We ran r2SCAN+rVV10 on the point defect Ca$_{Sn}$ in 4H-SnS$_2$ (1-in-8 replacement) (remark: doubtful) and found that its substitution energy is 0.04 eV.
When a W-on-Ba substitution in Ba2LaRuO6 (R-3) (1 in every 8 substituted) is calculated with PBEsol+DMFT (remark: not the ground state), the largest lasting moment of a d shell in the paramagnet is 1.754 μB and the largest instantaneous moment of a d shell is 2.124 μB.
When a free-standing 2D crystal of In$_6$TeS$_3$Se$_2$ (Cm) (thickness 1 layer) is calculated with r2SCAN+D3(BJ), the hole mass (harmonic mean over directions) is 0.291 m_e.
When the point defect Ge$_{Bi}$ (site 1 of 2) in Sr$_2$Bi$_2$O$_5$ (Pnma) (1-in-8 replacement) is calculated with LDA, the net spin moment of the cell is 0.996 μB and the largest spin moment on one atom is 0.434 μB.
When La2W2O9 (P-1) is calculated with PBEsol, the lattice constant a is 6.986 Å, the lattice constant b is 7.243 Å and the lattice constant c is 7.306 Å. In the lab, it shows a = 7.249, b = 7.288, c = 7.043 Å (neutron powder diffraction, on the paper's own axes).
We ran r2SCAN+SOC on HfTi$_2$C$_2$N (I4mm) and found that its density of states within about 0.4 eV of the Fermi level is 0.246 states/eV per atom.
When the point defect V$_{Ag}$ (q = 0) (site 3 of 3) in Pd$_2$Ag$_5$ (C2/m) (periodic cell with 28 atoms) is calculated with PBEsol, the density of states within about 0.4 eV of the Fermi level is 0.290 states/eV per atom.
When the point defect Al$_{Zn}$ (site 1 of 4) in ordered Mg$_{0.125}$Zn$_{0.875}$O (C2/m) (1-in-21 replacement) is calculated with r2SCAN+rVV10 (remark: doubtful), the substitution energy is -2.01 eV.
We ran PBEsol+DMFT on V$_3$Ag$_4$ (Fmmm) (remark: doubtful: the cells may differ in a second way, such as a distortion that only some of them made, so their differences needn't come from the stated change) and found that its largest lasting moment of a d shell in the paramagnet is 1.645 μB, its largest instantaneous moment of a d shell is 2.543 μB and its mass enhancement of the quasiparticles is 1.985.
When the point defect Vac$_{V}$ (q = 0) in HfZrVS$_6$ (R3) (periodic cell with 36 atoms) is calculated with PBEsol+DMFT, the largest lasting moment of a d shell in the paramagnet is 0.133 μB and the largest instantaneous moment of a d shell is 1.734 μB.
We ran r2SCAN+D3(BJ) on the ordered In$_{0.8}$Ga$_{0.2}$P$_{0.8}$As$_{0.2}$(100) surface (Imm2) (t$_{film}$ = 6.2 Å) and found that its ionization energy is 5.19 eV.
We ran HSE06 on Ta$_3$V$_2$C$_5$ (C2/m) (remark: doubtful: it includes the strain energy of another functional's geometry) and found that its energy of formation is -0.64 eV/atom.
We ran r2SCAN on Zr$_2$Ti$_2$CrN$_5$ (I4mm) (remark: not the ground state) and found that its volume is 10.6 Å³/atom.
We ran HSE06 on the FeCoPt$_2$(100) surface (I4/mmm) (t$_{film}$ = 3.8 Å) and found that its net moment is 1.61 μB/atom.
When Mn$_3$CoAl$_4$ (P4/mmm) is calculated with r2SCAN+rVV10, the net spin moment of the cell is 31.58 μB and the largest spin moment on one atom is 2.893 μB.
When the point defect P$_{O}$ (site 2 of 4) in LaVO$_4$ (P2$_1$/c) (1-in-16 replacement) is calculated with HSE06, the calculated widest gap near the Fermi level is 2.145 eV, the calculated gap between filled and empty levels is 2.145 eV, the net spin moment of the cell is 1 μB and the largest spin moment on one atom is 0.649 μB. When undoped LaVO4 (monoclinic monazite, P21/c) is measured, the band gap is 3.5 eV (powder).